Calculated properties

orthorhombic nickel monogermanide, +2% (001) biaxial strain, out-of-plane dimension fixed by DFT-r2SCAN → DOS near E_F (about ±0.2 eV) 0.278 states/eV per atom, avg. in-plane stress (+ = tension) 6.497 GPa
FeIr2Ge (Fm-3m) by DFT-r2SCAN → DOS near E_F (about ±0.2 eV) 1.025 states/eV per atom, average Fermi velocity 2.958 10⁵ m/s, spin polarisation near the Fermi level -39.80 %, max. atomic spin moment m_s 3.242 μB
Ta7In (Cmmm), at 3 GPa by DFT-r2SCAN → DOS near E_F (about ±0.2 eV) 0.743 states/eV per atom
Ta3Cr4 (I4/mmm) by MVS → DOS near E_F (about ±0.2 eV) 0.856 states/eV per atom
Sr3SiO (#221), at the lattice parameters of Ca3SiO by DFT-r2SCAN → DOS near E_F (about ±0.2 eV) 0.029 states/eV per atom
Hf3Pt2NiAl3 (#189), uniaxially strained by +1.6% along [0001] by MS-PBEl → DOS near E_F (about ±0.2 eV) 0.364 states/eV per atom, E(ε) − E(0) 1.252 meV atom⁻¹
Mn3Ge (#221), shear strain of +3% between the [001] and [110] directions by DFT-PBEsol → DOS near E_F (about ±0.2 eV) 1.130 states/eV per atom, average Fermi velocity 1.846 10⁵ m/s, spin polarisation near the Fermi level 62.10 %, max. atomic spin moment m_s 1.670 μB, E(ε) − E(0) 4.634 meV atom⁻¹, shearing stress (τ) 4.218 GPa [measured: Mn3Ge (P63/mmc): ordered moment = 2.5 μB (for Mn, roughly, at 100 K, by neutron diffraction, on a powder)]
V2Au3Zn (P4/mmm), on the lattice of V2Pt3Zn by WC → DOS near E_F (about ±0.2 eV) 0.918 states/eV per atom
Y4Au3Zn (P4/mmm), -3% biaxial strain in the (001) plane, other dimensions held by r2SCAN+SOC → DOS near E_F (about ±0.2 eV) 0.550 states/eV per atom, E(ε) − E(0) 26.81 meV atom⁻¹, avg. in-plane stress (+ = tension) -6.741 GPa
Fe3Co3Pt2 (#25) by DFT-r2SCAN → DOS near E_F (about ±0.2 eV) 0.788 states/eV per atom, spin polarisation near the Fermi level -68.74 %, max. atomic spin moment m_s 2.939 μB
C15 PuNi2 (#227) by DFT-PBEsol → DOS near E_F (about ±0.2 eV) 2.258 states/eV per atom, spin polarisation near the Fermi level 81.89 %, max. atomic spin moment m_s 4.867 μB
Ni4BGe (P4/mmm) by LAK → DOS near E_F (about ±0.2 eV) 0.371 states/eV per atom